GGA-PBEsol predicts that hcp ruthenium has a theoretical band gap Eg of 0.00 eV. Experimentally, it has a band gap of 0 eV (a metal, no gap).

HSE06@PBE predicts that GaAlPAs in P3m1, no. 156 (ε_biax = -0.5% in the (0001) plane) has a theoretical band gap Eg of 1.81 eV.

GGA-PBE gives NbReS2Se2 in R3m, no. 160 (at p = 2 GPa) a theoretical band gap Eg of 0.00 eV.

HSE06@PBE predicts that Ga8Se7S in P3m1, no. 156 (ε_biax = -2.4% in the (0001) plane) has a theoretical band gap Eg of 1.93 eV.

r2SCAN meta-GGA gives diruthenium phosphide (Ru2P) in P-62m, no. 189 a theoretical band gap Eg of 0.00 eV.

PW91 gives ScAlIn2O6 in R3, no. 146 (-4.5% uniaxial deformation along [0001], cell otherwise fixed) a theoretical band gap Eg of 2.76 eV.

SCAN gives Mg5Se2Te3 in C2/m, no. 12 (under +3.38% shear between [100] and [010]) a theoretical band gap Eg of 1.21 eV.

PBE+SOC gives Hf3Zr in Pmm2 a theoretical band gap Eg of 0.00 eV.

HSE06@PBE predicts that CdZn3Se2Te2 in Pm, no. 6 has a theoretical band gap Eg of 1.38 eV.

WC predicts that MoFeSn in P63/mmc, no. 194 (ε_biax = -3% in the (0001) plane) has a theoretical band gap Eg of 0.00 eV.

GGA-PBEsol gives ScSi2NbTe8 in Cm, no. 8 (-0.75% [010] uniaxial strain) a theoretical band gap Eg of 0.00 eV.

GGA-PBEsol gives Mg2Cd3O5 in Imm2 a theoretical band gap Eg of 0.61 eV.